First-principles data

1. NaCr2O4 in Imma: r²SCAN+U cell volume per atom 11.0 Å³/atom
2. trigonal F2O7V8 in P-3m1: r²SCAN+rVV10 cell volume per atom 10.0 Å³/atom
3. RbSi2As2 in C2/m: r2SCAN meta-GGA cell volume per atom 25.9 Å³/atom
4. PdTa2S6 in C2/m: DFT (PBEsol) cell volume per atom 18.0 Å³/atom [expt.: volume 19.25 Å³/atom (diffraction)]